First-principles data

Calculations on Al2GaP3 in I-4m2, no. 119 with PET-OMAD-S (machine-learned potential) yield a V/N of 20.3 Å³ per atom. Calculations on SnPbSTe in R3m, no. 160 with WC yield a V/N of 28.8 Å³ per atom. With DFT-PBEsol, we obtain for W2AlAgO8 in P2/c, no. 13 a V/N of 11.4 Å³ per atom. With DFT-PBEsol, we obtain for PtNi2Si3 in P-4m2 a V/N of 13.5 Å³ per atom. Calculations on ScLuLa2O6 in P3m1, no. 156 with SevenNet-0 (machine-learned potential) yield a V/N of 14.5 Å³ per atom. With DFT-PBE, we obtain for naumannite (silver(I) selenide) a V/N of 20.5 Å³ per atom. In experiments on it, the volume is 19.86 Å³/atom (290 K, diffraction). Calculations on Bi2Sr2O4BrCl in Amm2, no. 38 with SevenNet-l3i5 (machine-learned potential) yield a V/N of 21.6 Å³ per atom. With SevenNet-0 (machine-learned potential), we obtain for GaInAl2P3As in Cm, no. 8 a V/N of 22.8 Å³ per atom.